{"compound": "ZnAg", "space_group": "Fd-3m", "method": "DFT-r2SCAN", "bulk modulus K [GPa]": 102}
{"compound": "PdZrWSe₆", "system": "neutral tungsten-on-selenium antisite (WSe) (site 6 of 6) in a sheet, 27-atom host supercell", "method": "r2SCAN+SOC", "mean density of states in a window of roughly ±0.4 eV centred on E_F [states/eV per atom]": 0.293}
{"compound": "Y₄Ru₃Ni", "system": "film with its surfaces parallel to the (100) planes, ~7 Å thick ({110} of the parent cubic lattice)", "method": "DFT-r2SCAN", "mean density of states in a window of roughly ±0.2 eV centred on E_F [states/eV per atom]": 0.966}
{"compound": "Mo₅Se₉Te", "space_group": "Cm", "system": "freestanding sheet, 1L", "method": "MS-PBEl", "remark": "doubtful", "valence band maximum below the vacuum level [eV]": 5.35}
{"compound": "Ni₂In₃", "space_group": "P-3m1", "system": "titanium-on-indium substitution (TiIn) (11-fold site), 1 in every 18 substituted", "method": "DFT-PBEsol", "mean density of states in a window of roughly ±0.4 eV centred on E_F [states/eV per atom]": 0.388}
{"compound": "Mg₃La₄", "space_group": "Cmmm", "system": "cadmium-on-magnesium substitution (CdMg), 1 in every 12 substituted", "method": "mBEEF", "mean density of states in a window of roughly ±0.4 eV centred on E_F [states/eV per atom]": 1.336}
{"compound": "SrCuSn₂", "space_group": "Cmcm", "system": "(001) face, 4.5 Å thick layer", "method": "DFT-r2SCAN", "mean density of states in a window of roughly ±0.2 eV centred on E_F [states/eV per atom]": 0.775}
{"compound": "Hf3MnIr2", "space_group": "P4/mmm", "system": "neutral Mn vacancy, 24-atom cell", "method": "DFT-PBEsol", "mean density of states in a window of roughly ±0.4 eV centred on E_F [states/eV per atom]": 0.543}
{"compound": "AuAsS₄", "space_group": "P-1", "system": "neutral sulfur vacancy (VS) (site 2 of 4), 36 atoms per supercell, pure elements as reference", "method": "MACE-MPA-0 (machine-learned potential)", "remark": "doubtful: it includes the strain energy of another functional's geometry", "energy of formation [eV]": 0.63}
{"compound": "Gd₂ZrO₅", "space_group": "Cmcm", "system": "(001) face, 5.4 Å thick layer", "method": "HSEsol", "valence band maximum below the vacuum level [eV]": 4.76}
{"compound": "La3Ni4Si2", "space_group": "C2/m", "system": "(010) surface, 6.0 Å film", "method": "SevenNet-0 (machine-learned potential)", "specific surface energy [J/m2]": 1.07}
{"compound": "Sc₃Pd₂In₃", "space_group": "P-62m", "system": "(10-10) face, 12.8 Å thick layer", "method": "PET-MAD-S 1.6 (machine-learned potential)", "specific surface energy [J/m2]": 1.56}
{"compound": "Y₃Sn₇", "space_group": "Cmmm", "system": "(100) face, 6.5 Å thick layer", "method": "DFT (LDA)", "remark": "doubtful: the cells may differ in a second way, such as a distortion that only some of them made, so their differences needn't come from the stated change", "mean density of states in a window of roughly ±0.2 eV centred on E_F [states/eV per atom]": 0.707}
{"compound": "YScCu", "space_group": "P31m", "system": "neutral yttrium vacancy (VY), 27-atom host supercell", "method": "DFT-r2SCAN", "largest host-atom relaxation distance [Å]": 0.482}
{"compound": "ZnIrF6", "space_group": "R-3", "system": "Sb substituting for Ir, 1 in 4", "method": "SOGGA", "remark": "doubtful: it includes the strain energy of another functional's geometry", "substitutional energy [eV]": -4.46}
{"compound": "Y₂PdAg", "space_group": "P4/mmm", "system": "(110) face, 9.9 Å thick layer", "method": "DFT-r2SCAN", "E_vac − E_F [eV]": 3.17}
{"compound": "TiRh₃", "space_group": "P6₃/mmc", "measured": "TiRh3 (Pm-3m): volume = 13.96 Å³/atom (diffraction)", "method": "SevenNet-0 (machine-learned potential)", "atomic volume [Å^3/atom]": 14.4}
{"compound": "Au3Ag8", "space_group": "C2/m", "method": "EAM (force field)", "lowest zone-center optical phonon frequency (negative if imaginary) [cm-1]": 46.12}
{"compound": "TaPt9Cu2", "space_group": "P4/mmm", "system": "neutral Pt vacancy (site 1 of 4), 24-atom cell, from the pure elements", "method": "DFT-HSE06", "remark": "doubtful: it includes the strain energy of another functional's geometry", "energy of formation [eV]": 1.84}
{"compound": "Bi2Te3-type indium(III) telluride", "system": "yttrium-on-indium substitution (YIn), 1 in every 14 substituted", "method": "rVV10", "remark": "doubtful: it relaxed to a cell whose proportions differ from the given one's by over 8%", "substitutional energy [eV]": -2.36}
{"compound": "TaAu₅", "space_group": "P4/mmm", "system": "(110) face, 6.2 Å thick layer", "method": "r2SCAN+SOC", "mean density of states in a window of roughly ±0.2 eV centred on E_F [states/eV per atom]": 0.531}
{"compound": "cobalt phosphosulfide", "space_group": "Pca2₁", "system": "(100) face, 5.3 Å thick layer", "method": "HSE12s", "remark": "doubtful: it includes the strain energy of another functional's geometry", "specific surface energy [J/m2]": 1.66}
{"compound": "yttrium disulfide", "space_group": "C2/m", "method": "DFT-r2SCAN", "m_h* (harmonic average over directions) [m₀]": 0.945}
{"compound": "KCl2", "space_group": "C2/m", "system": "(010) surface, 8.6 Å film", "method": "HSE12", "valence band maximum below the vacuum level [eV]": 7.06}